Compound, Space group, Case, Theory, Remark, ω_max(Γ) [1/cm], measured
Al2AsSb, #115, -, DFT (PBE), without LO-TO splitting, 352, -
Cu2NiAl, Fm-3m, -, DFT (PBEsol), without LO-TO splitting, 312, -
NiZr2, #140, 4 GPa, DFT (PBEsol), without LO-TO splitting, 243, -
tetragonal cesium superoxide, -, -, DFT (PBEsol), without LO-TO splitting, 1189, "highest zone-centre phonon 1137 cm⁻¹ (300 K, Raman)"
LaN3Sc2, #164, -, DFT (r2SCAN), without LO-TO splitting, 593, -
nickel monosilicide (NiSi), #59, -, DFT (r2SCAN), without LO-TO splitting, 421, "NiSi (Pnma): highest zone-centre phonon 398 cm⁻¹ (film, Raman scattering at room temperature)"
zincblende aluminum antimonide, -, +1.2% isotropic strain within the (111) plane, DFT (PBEsol), without LO-TO splitting, 309, unstrained AlSb (F-43m): highest zone-centre phonon 319 cm⁻¹ (infrared reststrahlen reflectivity)
In2Ga4P5As, Cm, -, PET-OMAD-S+D3(BJ) (machine-learned potential), without LO-TO splitting, 383, -
copper(I) oxide (Cu2O), #224, +3% strain applied along the [111] axis, MACE-MPA-0+D3(BJ) (machine-learned potential), without LO-TO splitting, 640, "unstrained Cu2O (cuprite, Pn-3m): highest zone-centre phonon 605 cm⁻¹ (single crystal, infrared reflectance with Kramers-Kronig transformation)"
low cristobalite (silicon dioxide), -, [110]–[001] shear strain: +2.25%, non-SCC DFTB (tight binding), without LO-TO splitting, 1181, "unstrained SiO2 (P41212): highest zone-centre phonon 1196 cm⁻¹ (powder, infrared spectroscopy)"
Cs2I3Na, #164, -, RPBE+D3, without LO-TO splitting, 127, -
BrClI4K2Sn, #107, -, PET-MAD-S 1.6 (machine-learned potential), without LO-TO splitting, 275, -
Ga3Al3As5Sb, P3m1, -1% biaxial strain in the (0001) plane, PET-OMat-S (machine-learned potential), without LO-TO splitting, 366, -
BiF5Li2, #87, -, AM05, without LO-TO splitting, 715, -
Ge2NaZn2, #139, -1% strain applied along the [001] axis, DFT (PBEsol), without LO-TO splitting, 257, -
CaC2-type barium peroxide, -, +1% isotropic strain within the (110) plane, DFT (PBE), without LO-TO splitting, 874, "unstrained BaO2 (I4/mmm): highest zone-centre phonon 843 cm⁻¹ (powder, Raman)"